Computed values

Al2Cu (P21/m, No. 11) by EAM (force field) => cell volume per atom 13.7 A^3/atom [measured: Al2Cu (I4/mcm): volume 14.96 Å³/atom (diffraction)]
MgLa2CoC (P4/mmm, No. 123), aluminum on the cobalt site, 1 in 6 by HSE12s => density of electronic states g(E) within roughly 0.4 eV on either side of the Fermi level 0.566 states/eV per atom
SnPo (F-43m, No. 216), (110) surface, 7.6 Å film by mTASK => IP 4.31 eV
Ti2IrPdCu2Al2 (P-4m2, No. 115), iron on the palladium site, 1 in 4 by MACE-MPA-0 (machine-learned potential) => substitutional energy 0.73 eV
rock-salt NpTe, (110) surface, 4.3 Å film by GGA-PBEsol => work function 3.60 eV
NbCo2Te3 (P21/m, No. 11) by HSE => net spin moment 0.49 μ_B/atom
TiRu3P2 (Pmc21), (010) surface, 6.8 Å film by r²SCAN => work function 3.88 eV
ScNbPd14 (P4/mmm, No. 123), lithium on the palladium site (site 2 of 5), 1 in 28 by GGA-PBEsol => substitutional energy -1.08 eV
Ba3Pd2PtMn3Ga3 (Cm, No. 8) by HSE12s (remark: doubtful: it includes the strain energy of another functional's geometry) => excess enthalpy over a mechanical mixture of R3m BaPdMnGa and R3m BaPtMnGa 0.998 meV/atom
Sb2STe2 (R-3m) by HSE06+D3 => average electron effective mass 0.09 m₀
BaWN3 (C2/m, No. 12), (010) surface, 5.8 Å film by r2SCAN+D3(BJ)+SOC (remark: doubtful: it includes the strain energy of another functional's geometry) => E_surf 1.05 J/m^2
Y3GeC (Pm-3m, No. 221) by GGA-PBEsol => density of electronic states g(E) within roughly 0.4 eV on either side of the Fermi level 0.414 states/eV per atom, G_VRH 66.31 GPa, isotropic Young's modulus in the Voigt–Reuss–Hill (VRH) scheme 159.1 GPa, elastic stiffness constant C11 204.9 GPa, elastic stiffness constant C12 30.16 GPa, elastic stiffness constant C44 55.08 GPa
MgZn7S4Se4 (P1), neutral Se interstitial, 32-atom cell, from the pure elements by GGA-PBEsol => formation enthalpy 1.85 eV
Sr2PdCu3Sn4 (P-4m2, No. 115) by BLYP => density of electronic states g(E) within roughly 0.4 eV on either side of the Fermi level 0.441 states/eV per atom
Ni3Sn-type MoRh3 by r²SCAN => density of electronic states g(E) within roughly 0.4 eV on either side of the Fermi level 0.764 states/eV per atom
Au4GaSnSb2 (I4/mmm, No. 139), neutral gallium vacancy, 32-atom cell by r²SCAN => density of electronic states g(E) within roughly 0.4 eV on either side of the Fermi level 0.433 states/eV per atom
Mg2Hg4MnZnTe8 (I-42m) by MACE-MPA-0 (machine-learned potential) => formation energy from the elements -0.39 eV/atom
Tl6SBr4 (P4/mnc, No. 128), cadmium on the thallium site (site 1 of 2), 1 in 24 by HISS => theoretical largest energy gap near the Fermi level 1.025 eV, theoretical E_gap (HOMO-LUMO) 1.021 eV, net magnetic moment of the simulation cell (spin only) 1 μB, largest on-site spin moment 0.239 μB
InBiTe (Pnma), (010) surface, 6.7 Å film by vdW-DF3-opt2 => EA 4.09 eV
CsKNa2Mg4Bi4 (I4mm, No. 107) by r²SCAN => formation energy from the elements -0.55 eV/atom
TiMnTe4 (P-3m1, No. 164), neutral manganese vacancy, 24-atom cell by r²SCAN => density of electronic states g(E) within roughly 0.4 eV on either side of the Fermi level 0.509 states/eV per atom, spin polarization near the Fermi level 16.30 %, net magnetic moment of the simulation cell (spin only) 6.51 μB, largest on-site spin moment 3.385 μB
Cu2InFeSe4 (I-42m, No. 121), (100) surface, 8.5 Å film by r²SCAN => density of electronic states g(E) within roughly 0.2 eV on either side of the Fermi level 0.280 states/eV per atom, spin polarization near the Fermi level 77.50 %, largest on-site spin moment 3.534 μB
ZrCl2Br2 (P2/c, No. 13) by r2SCAN+D3(BJ) => formation energy from the elements -1.98 eV/atom
L10 VIr (P4/mmm), Co substituting for Ir, 1 in 16 by r²SCAN => a 2.729 angstrom, lattice parameter c 3.632 angstrom, mean dopant–neighbour distance over the 12 closest atoms 2.623 angstrom, ΔV_atom/V_atom -0.898 %
Au8Sb, film with its surfaces parallel to the (110) planes, about 13 Å thick, with Pd for the outermost Au by EV93 => work function 4.03 eV
CrAg3S4 (I-42m, No. 121), neutral silver vacancy (site 1 of 2), 32-atom cell, from the pure elements by GGA-PBEsol => formation enthalpy 0.46 eV
Sn3Se3S, neutral Sn vacancy (next to 1 S and 3 Se) in a sheet, 28-atom cell by WC (remark: doubtful) => EA 4.67 eV
V3S4 (P63/m, No. 176), carbon on the sulfur site (4-fold site), 1 in 16 by HSE => substitutional energy 3.42 eV
HgO (C2/c, No. 15), copper on the mercury site, 1 in 18 by HSE06+D3(BJ) => theoretical largest energy gap near the Fermi level 2.097 eV, theoretical E_gap (HOMO-LUMO) 2.097 eV, net magnetic moment of the simulation cell (spin only) 1 μB, largest on-site spin moment 0.724 μB [measured: undoped HgO (Pnma): band gap 1.9 eV (powder)]
3R-NbS2 (R3m, No. 160) by PBEsol+DMFT => largest long-lived d-shell local moment in the paramagnetic state 0.252 μB, maximum equal-time d-shell moment 1.690 μB, ratio of the quasiparticle effective mass to the band mass 1.177
Ba2InO3Cl (P4/nmm, No. 129), (100) surface, 6.3 Å film by vdW-DF => EA 2.76 eV
Pb3SnTe4 (Cmmm, No. 65) by DD-PBE0 => theoretical largest energy gap near the Fermi level 0.543 eV, theoretical E_gap (HOMO-LUMO) 0.543 eV